First-principles data

1. glaserite-type Na2BaMg(PO4)2 (No. 164): r2SCAN meta-GGA average volume per atom 12.2 Å³/atom [experiment: Na2BaMg(PO4)2 (P-3): volume = 12.17 Å³/atom (diffraction)]
2. C7H4S3 (No. 15): r²SCAN+rVV10 average volume per atom 12.8 Å³/atom